| Formula | Space group | Case | Functional | Remark | Result | lab value |
|---|---|---|---|---|---|---|
| LaPdMnGe2 | I-4m2 | -1% biaxial strain in the (110) plane | HSE | - | calculated bandgap energy 0.00 eV | - |
| orthorhombic TaMoIr₂ | No. 47 | - | GGA-PBEsol | - | K0 319 GPa | - |
| orthorhombic Sr₄Au₆GaSi | No. 42 | - | SCAN+rVV10 | - | electronic density of states near the Fermi level (within about 0.4 eV) 0.445 states/eV per atom | - |
| zinc-blende SiGe | F-43m | +1.2% shear strain between [001] and [110] | GFN1-xTB (tight binding) | - | calculated min. direct gap 1.826 eV | - |
| hexagonal LaNiZn₄ | No. 187 | - | SCAN | - | electronic density of states near the Fermi level (within about 0.2 eV) 0.575 states/eV per atom | - |
| Cu3Sn | P63/mmc | - | LDA (VWN) | doubtful | electronic density of states near the Fermi level (within about 0.2 eV) 0.287 states/eV per atom | - |
| Ag4TiTe3S | Cm | - | PET-OMat-S (machine-learned potential) | - | vt (polycrystal) 1.494 km s⁻¹; Debye temperature ΘD from the average sound velocity 164.1 K | - |
| GaAlAs2 | P2/m | on the lattice of GaAlP2 | r²SCAN | - | calculated bandgap energy 0.16 eV | - |
| Ir2PdLi3 | Cmmm | on the lattice of Ir2PdZn3 | r²SCAN | - | calculated bandgap energy 0.00 eV | - |
| PbAg2Se2 | I4/mmm | - | MS2 | - | calculated min. direct gap 0.286 eV | - |
| Mg3ZnSe3Te | Pm | on the lattice of Cd3ZnSe3Te | GGA-PBEsol | without LO-TO splitting | maximum zone-center phonon frequency (no LO-TO splitting) 277 cm-1 | - |
| hexagonal Mo₃N | No. 182 | - | rev-vdW-DF2 | - | average volume per atom 13.1 Å^3/atom | - |
| monoclinic Zr₂GaC | No. 12 | - | HSE | - | electronic density of states near the Fermi level (within about 0.4 eV) 0.274 states/eV per atom | - |
| NiPtSb2 | P-3m1 | - | HSE | - | electronic density of states near the Fermi level (within about 0.4 eV) 0.361 states/eV per atom | - |
| tetragonal AgHg₂InSe₄ | No. 121 | -3% biaxial strain in the (001) plane | r²SCAN+D3(BJ) | - | strain energy per atom 5.913 meV per atom; average in-plane stress (tensile positive) -1.143 GPa | - |
| Sc3Pb | Pm-3m | - | r²SCAN | - | average volume per atom 23.6 Å^3/atom | - |
| orthorhombic Li₂O | No. 62 | +0.8% uniaxial strain along [100] | DFT-LDA | - | average volume per atom 7.5 Å^3/atom | unstrained Li2O (Fm-3m): volume = 8.18 Å³/atom (diffraction) |
| trigonal Sn₃TiS₇Te | No. 156 | - | r²SCAN+D3(BJ) | - | average volume per atom 23.2 Å^3/atom | - |
| tetragonal MgSc₃Co₂ | No. 123 | - | PBEsol+SOC | doubtful | electronic density of states near the Fermi level (within about 0.2 eV) 0.618 states/eV per atom | - |
| tetragonal TiRu₂Ni | No. 123 | - | MACE-MPA-0 (machine-learned potential) | without LO-TO splitting | maximum zone-center phonon frequency (no LO-TO splitting) 205 cm-1 | - |
| CsYIn2Br6 | R3 | - | MS1 | - | electron band mass 1.99 m0 | - |
| rhombohedral Sn₂Si₃Ge₅ | No. 160 | - | HSE | doubtful: it includes the strain energy of another functional's geometry | formation energy 0.09 eV atom⁻¹ | - |
| CsRbTe | P4/nmm | +1.5% biaxial strain in the (001) plane | DD-RSH-CAM | - | calculated bandgap energy 3.66 eV | - |
| tetragonal NaKSeO₄ | No. 82 | - | GGA-PBEsol | - | electron band mass 0.65 m0 | - |
| tetragonal YCu₄Al₂ | No. 139 | - | r²SCAN | - | 300 K lattice-scattering resistivity in the basal plane 14.48 μΩ·cm; c-axis ρe-ph at 300 K 15.99 μΩ·cm; electron-phonon coupling parameter 0.320; mean free path le of conduction electrons at 300 K 9.657 nm | - |
| CdPb2SeTe2 | I-4m2 | - | DFT-LDA | - | average volume per atom 38.2 Å^3/atom | - |
| triclinic In₂AlGa₃Sb₆ | No. 1 | - | r²SCAN+D3(BJ) | doubtful: it includes the strain energy of another functional's geometry | formation energy -0.21 eV atom⁻¹ | - |
| trigonal Ti₃AlCN | No. 164 | - | r²SCAN+SOC | - | average volume per atom 12.3 Å^3/atom | - |
| orthorhombic Ga₅P₃As₂ | No. 44 | - | GGA-PBEsol | - | K0 78 GPa | - |
| monoclinic Cu₄SnSiS₆ | No. 8 | - | GGA-PBEsol | - | formation energy -0.42 eV atom⁻¹ | - |
| orthorhombic RhNiMgIn | No. 47 | - | RPA@r²SCAN | doubtful: the cell and its end members may not have kept one structure | energy of mixing ΔE_mix (reference states: RhNiMg₂ and RhNiIn₂, both in space group P4/mmm) -64.52 meV per atom | - |
| bismoclite (BiOCl) | - | - | HSE06+D3 | - | calculated min. direct gap 4.191 eV | smallest direct gap = 3.5 eV (298 K, optical absorption) |